First-principles data

| Crystal | Symmetry | experiment | Theory | Mean atomic volume [A^3/atom] |
|---|---|---|---|---|
| barium | P6/mmm | Ba (Im-3m): volume 62.50 Å³/atom (5 K, diffraction) | DFT (LDA) | 43 |